According to TM, Mg2Zr2Zn [I4/mmm] has a density of states within about 0.2 eV of the Fermi level of 0.692 states/eV per atom.
At the mBEEF level, the (110) surface of HfTiTaPd [P4mm] (6.8 Å film) shows a density of states within about 0.2 eV of the Fermi level of 1.170 states/eV per atom.
According to v2-sregTM, Ti4MoBi [C2/m] has a density of states within about 0.2 eV of the Fermi level of 0.653 states/eV per atom.
At the BLYP level, WTiB2 (010) [Pmc2_1] (4.5 Å film) shows a density of states within about 0.2 eV of the Fermi level of 0.586 states/eV per atom.
At the GGA-PBEsol level, Mo3Ti (010) [Cmmm] (9.0 Å film) (remark: doubtful) shows a density of states within about 0.2 eV of the Fermi level of 1.105 states/eV per atom.
According to r2SCAN meta-GGA, Al4CoRh2Ir (10-10) [R-3m] (3.6 Å film) has a density of states within about 0.2 eV of the Fermi level of 0.411 states/eV per atom, a spin polarisation near the Fermi level of -19.75 % and a largest spin moment on one atom of 1.866 μB.
At the HSE03 level, Ag4Sc (110) [I4/m] (4.6 Å film) (remark: doubtful) shows a density of states within about 0.2 eV of the Fermi level of 0.461 states/eV per atom.
According to r2SCAN+SOC, the (001) surface of Nb6Mo5Al [Immm] (20.3 Å film) has a density of states within about 0.2 eV of the Fermi level of 0.722 states/eV per atom.
At the HSE03 level, a (10-10) film of ScRuIn (about 11 Å thick (on the ordered crystal's own axes), with Ge for the outermost In) shows a density of states within about 0.2 eV of the Fermi level of 0.551 states/eV per atom.
At the r2SCAN meta-GGA level, Zn4PtHf5 (101) [P4/mmm] (6.5 Å film) shows a density of states within about 0.2 eV of the Fermi level of 0.776 states/eV per atom.
According to PBEsol+SOC, SnNi2U2 [P4/mbm] has a density of states within about 0.2 eV of the Fermi level of 2.047 states/eV per atom, a largest spin moment on one atom of 0.673 μB and a largest orbital moment on one atom, in size of 0.482 μB.
At the r2SCAN+SOC level, the (110) surface of NbPt2 [Immm] (11.4 Å film) shows a density of states within about 0.2 eV of the Fermi level of 0.654 states/eV per atom.
According to r2SCAN+SOC, AlZnPdBa (11-20) [R3m] (6.5 Å film) has a density of states within about 0.2 eV of the Fermi level of 0.431 states/eV per atom.
According to GGA-PBEsol, Mo2WVSi8 (010) [Cmm2] (11.7 Å film) has a density of states within about 0.2 eV of the Fermi level of 0.539 states/eV per atom.
At the r2SCAN meta-GGA level, the (11-20) surface of CoNiCu6 [R3m] (5.0 Å film) shows a density of states within about 0.2 eV of the Fermi level of 0.491 states/eV per atom, a spin polarisation near the Fermi level of -28.69 % and a largest spin moment on one atom of 2.102 μB.
According to GGA-PBEsol, PtRh2Ir [R-3m] has a density of states within about 0.2 eV of the Fermi level of 1.276 states/eV per atom, a mean Fermi velocity of 4.668 10⁵ m/s, a shear modulus (Hill average) of 163.6 GPa, a Young's modulus (Hill average) of 418.3 GPa, an elastic constant C11 of 572.3 GPa and an elastic constant C12 of 206.8 GPa.
At the GGA-PBEsol level, AlWV (11-20) [P3m1] (6.5 Å film) shows a density of states within about 0.2 eV of the Fermi level of 1.002 states/eV per atom.
According to GGA-PBEsol, Ni2NdSb2 (100) [P4/nmm] (4.4 Å film) (remark: doubtful) has a density of states within about 0.2 eV of the Fermi level of 1.351 states/eV per atom.
According to DFT-LDA, Cu5Ge [C2/m] has a density of states within about 0.2 eV of the Fermi level of 0.296 states/eV per atom.
According to HSE06 hybrid DFT, Ag8Pt (001) [I4/mmm] (6.0 Å film) (remark: doubtful) has a density of states within about 0.2 eV of the Fermi level of 0.296 states/eV per atom.
According to GGA-PBEsol, Mo4WTa [Cmmm] has a density of states within about 0.2 eV of the Fermi level of 0.489 states/eV per atom, a shear modulus (Hill average) of 125.2 GPa, a Young's modulus (Hill average) of 326.6 GPa, a Poisson's ratio (Hill average) of 0.304, a longitudinal speed of sound in a polycrystal of 5.814 km/s and a transverse speed of sound in a polycrystal of 3.084 km/s.
At the optB88-vdW level, SrN [C2/m] shows a density of states within about 0.2 eV of the Fermi level of 0.517 states/eV per atom.
According to r2SCAN meta-GGA, SrBaGe3 (001) [Cmcm] (4.2 Å film) has a density of states within about 0.2 eV of the Fermi level of 0.575 states/eV per atom.
According to GGA-PBEsol, a film, in (10-10) orientation, of AlGa2Zr6 (about 13 Å thick (on the ordered crystal's own axes), with Zn for the outermost Ga) has a density of states within about 0.2 eV of the Fermi level of 1.474 states/eV per atom.
According to DFT-LDA, UPd2Ge2 [I4/mmm] (remark: not the ground state) has a density of states within about 0.2 eV of the Fermi level of 1.992 states/eV per atom, a spin polarisation near the Fermi level of 62.04 % and a largest spin moment on one atom of 1.949 μB. In experiments on it, the ordered moment is 1.97 μB (powder, for U, 4.2 K, neutron diffraction).
At the GGA-PBEsol level, a film, in (010) orientation, of Co6TaTi5 (about 12 Å thick ({110} on the underlying cubic axes)) shows a density of states within about 0.2 eV of the Fermi level of 0.970 states/eV per atom, a spin polarisation near the Fermi level of 16.20 % and a largest spin moment on one atom of 0.740 μB.
At the GGA-PBEsol level, Pd3Co3Fe [Imm2] shows a density of states within about 0.2 eV of the Fermi level of 0.835 states/eV per atom, a spin polarisation near the Fermi level of -67.68 % and a largest spin moment on one atom of 2.844 μB.
According to r2SCAN meta-GGA, Zr6N2O (001) [Pnnm] (9.7 Å film) has a density of states within about 0.2 eV of the Fermi level of 0.665 states/eV per atom.
At the r2SCAN meta-GGA level, GaInHf4N2 [P-6m2] shows a density of states within about 0.2 eV of the Fermi level of 0.289 states/eV per atom.
At the HSE06 hybrid DFT level, Au8Sb (100) [I4/mmm] (8.9 Å film) (remark: doubtful) shows a density of states within about 0.2 eV of the Fermi level of 0.248 states/eV per atom.
According to vdW-DF3-opt1, RhRuTi2 (110) [Fm-3m] (4.3 Å film) has a density of states within about 0.2 eV of the Fermi level of 0.910 states/eV per atom.
At the HSEsol level, Rh2HfLa [P4/mmm] shows a density of states within about 0.2 eV of the Fermi level of 0.714 states/eV per atom and a mean Fermi velocity of 3.922 10⁵ m/s.